Task: estimate the HSE06 result for the neutral sulfur vacancy in ordered PbS0.25Se0.75 (P21/m, #11) (32-atom host supercell).
Answer: calculated widest gap near the Fermi level 0.213 eV and calculated gap between filled and empty levels 0.213 eV

Q: What does r2SCAN0 give for Bi2Al4O9 (Pbam)?
A: The calculated widest gap near the Fermi level is 5.108 eV and the calculated gap between filled and empty levels is 5.108 eV.

Task: estimate the HSE06 result for sodium on the barium site (site 1 of 2) in potassium barium thallium iodide KBa2TlI6 (R3, #146) (substitution level 1/8).
Answer: calculated widest gap near the Fermi level 3.876 eV, calculated gap between filled and empty levels 0.644 eV, net spin moment of the cell 1 μB and largest spin moment on one atom 0.254 μB

Q: What does HSE06 give for a sheet of YPSe4?
A: The calculated widest gap near the Fermi level is 2.399 eV and the calculated gap between filled and empty levels is 2.399 eV.

Task: estimate the HSE06+D3(BJ) result for a neutral Sb-on-Bi antisite (site 3 of 3) in Sc2Bi3SbTe9 (P1) (30-atom cell).
Answer: calculated widest gap near the Fermi level 1.316 eV and calculated gap between filled and empty levels 1.316 eV

Task: estimate the r2SCAN0 result for zinc on the manganese site in lanthanum manganese aluminum sulfide La3MnAlS7 (P63, #173) (substitution level 1/4) (remark: not the ground state).
Answer: calculated widest gap near the Fermi level 3.922 eV, calculated gap between filled and empty levels 3.922 eV, net spin moment of the cell 15 μB and largest spin moment on one atom 4.557 μB

Q: What does DD-r2SCANH give for the neutral mercury vacancy in ordered Mg0.25Cd0.5Hg0.25S (Pm, #6) (32-atom host supercell)?
A: The calculated widest gap near the Fermi level is 1.899 eV, the net spin moment of the cell is 2 μB and the largest spin moment on one atom is 0.293 μB.

Q: What does HSE12 give for sulfur on the oxygen site in gadolinium vanadium oxide GdVO4 (I41/a, #88) (substitution level 1/16)?
A: The calculated widest gap near the Fermi level is 3.199 eV, the calculated gap between filled and empty levels is 3.199 eV, the net spin moment of the cell is 28 μB and the largest spin moment on one atom is 6.956 μB.

Q: What does HSE06 give for the neutral oxygen vacancy (next to 1 Ge) in La2GeMoO8 (I-4, #82) (24-atom host supercell)?
A: The calculated widest gap near the Fermi level is 1.863 eV and the calculated gap between filled and empty levels is 1.863 eV.

Task: estimate the HISS result for a neutral Zn vacancy (site 3 of 7) in Zn7S5Te2 (Cm) (28-atom cell) (remark: doubtful: the moment doesn't fit the electron count, so bands are partly filled on this k-mesh).
Answer: calculated widest gap near the Fermi level 2.376 eV, calculated gap between filled and empty levels 0.000 eV, net spin moment of the cell 1 μB and largest spin moment on one atom 0.485 μB

Task: estimate the GW (G₀W₀@r2SCAN) result for copper on the tantalum site in beta-TaNO (P21/c, #14) (substitution level 1/8).
Answer: calculated widest gap near the Fermi level 0.902 eV and calculated gap between filled and empty levels 0.749 eV
Experimentally, undoped TaNO (P21/c) has a band gap of 2.5 eV.

Q: What does HSE06 give for the neutral lead vacancy (site 1 of 2) in lead hafnium tin oxide Pb2HfSnO6 (R3, #146) (30-atom host supercell)?
A: The calculated widest gap near the Fermi level is 2.080 eV and the calculated gap between filled and empty levels is 1.123 eV.

Task: estimate the HSE06 result for Pb8STe7 (P-1).
Answer: calculated widest gap near the Fermi level 1.047 eV and calculated gap between filled and empty levels 1.047 eV

Task: estimate the HSE06 result for Ga3Al3P4As2 (P-4m2, #115).
Answer: calculated widest gap near the Fermi level 2.118 eV and calculated gap between filled and empty levels 2.118 eV

Task: estimate the r2SCAN result for Y3Sc2AlPN5 (P1, #1) (pair in the middle configuration).
Answer: calculated widest gap near the Fermi level 0.491 eV and calculated gap between filled and empty levels 0.491 eV

Q: What does HSE06 give for germanium on the gallium site (site 5 of 6) in InGa6P2As5 (Imm2, #44) (substitution level 1/12)?
A: The calculated widest gap near the Fermi level is 0.882 eV and the calculated gap between filled and empty levels is 0.000 eV.

Q: What does HSE06 give for a neutral C-on-Cl antisite (site 1 of 3) in Sr6CSeCl6 (P4/mmm) (28-atom cell)?
A: The calculated widest gap near the Fermi level is 0.275 eV, the calculated gap between filled and empty levels is 0.000 eV, the net spin moment of the cell is 3 μB and the largest spin moment on one atom is 0.740 μB.

Task: estimate the r2SCAN+D3(BJ)-ATM result for the strontium lanthanum hafnium oxide SrLa2HfO6 (R3, #146).
Answer: calculated widest gap near the Fermi level 4.746 eV and calculated gap between filled and empty levels 4.746 eV

Q: What does GAM give for antimony on the mercury site in Cu2HgSiS4 (Pmn21, #31) (substitution level 1/4)?
A: The calculated widest gap near the Fermi level is 0.662 eV and the calculated gap between filled and empty levels is 0.111 eV.

Task: estimate the HSE06 result for the neutral scandium vacancy in ScAsO3 (R3m, #160) (35-atom host supercell).
Answer: calculated widest gap near the Fermi level 4.267 eV, calculated gap between filled and empty levels 0.452 eV, net spin moment of the cell 1 μB and largest spin moment on one atom 0.184 μB

Task: estimate the HSE06 result for La2TaN3O (Immm, #71).
Answer: calculated widest gap near the Fermi level 1.267 eV and calculated gap between filled and empty levels 1.267 eV

Task: estimate the HSEsol result for Ga substituting for Fe (site 3 of 3) in Ba3TiFe2O9 (P-3m1) (1 in 4) (remark: doubtful).
Answer: calculated widest gap near the Fermi level 1.360 eV

Task: estimate the HSE06 result for arsenic on the sulfur site (5-fold site) in lanthanum gold sulfide LaAuS2 (Pbcm, #57) (substitution level 1/16) (remark: doubtful: a hybrid seldom loses a moment, so this one has probably kept a false state from its start).
Answer: calculated widest gap near the Fermi level 1.167 eV, calculated gap between filled and empty levels 0.000 eV, net spin moment of the cell 0.000 μB and largest spin moment on one atom 0.000 μB

Q: What does rev-vdW-DF2 give for HfTiGe2O8 (Pm)?
A: The calculated widest gap near the Fermi level is 1.648 eV and the calculated gap between filled and empty levels is 1.648 eV.

Q: What does HSE06 give for a neutral O vacancy (site 1 of 3) in ScBi3O6 (P21/c) (40-atom cell)?
A: The calculated widest gap near the Fermi level is 2.215 eV and the calculated gap between filled and empty levels is 2.215 eV.

Q: What does HISS give for the copper mercury indium telluride CuHgInTe3 (Cm, #8)?
A: The calculated widest gap near the Fermi level is 0.862 eV and the calculated gap between filled and empty levels is 0.862 eV.

Task: estimate the HSE06 result for sulfur on the tellurium site (site 3 of 7) in ordered Cd0.875Zn0.125Se0.125Te0.875 (Cm, #8) (substitution level 1/21).
Answer: calculated widest gap near the Fermi level 1.243 eV and calculated gap between filled and empty levels 1.243 eV

Task: estimate the DSH result for a neutral H vacancy (2-fold site) in Sr2H3B5O11 (C2) (42-atom cell).
Answer: calculated widest gap near the Fermi level 7.353 eV, calculated gap between filled and empty levels 7.353 eV, net spin moment of the cell 1 μB and largest spin moment on one atom 0.775 μB

Task: estimate the PBEsol result for sodium on the lutetium site (site 2 of 2) in X1-Lu2SiO5 (substitution level 1/8) (remark: doubtful: the cell isn't fully relaxed).
Answer: calculated widest gap near the Fermi level 4.236 eV and calculated gap between filled and empty levels 0.000 eV
In the lab, undoped Lu2SiO5 (C2/c) shows an optical gap of 6.6 eV (8 K).

Task: estimate the HSE06 result for neutral antisite yttrium on the scandium sublattice (site 2 of 5) in yttrium scandium indium nitride YSc5InN7 (R3m, #160) (42-atom host supercell).
Answer: calculated widest gap near the Fermi level 1.302 eV and calculated gap between filled and empty levels 1.302 eV

Q: What does HSE06 give for the neutral oxygen vacancy in Sr2CuO2Cl (R-3m, #166) (24-atom host supercell)?
A: The calculated widest gap near the Fermi level is 2.294 eV and the calculated gap between filled and empty levels is 2.294 eV.

Task: estimate the r2SCAN+D4 result for Ba7F12Cl2 (P-6).
Answer: calculated widest gap near the Fermi level 6.714 eV and calculated gap between filled and empty levels 6.714 eV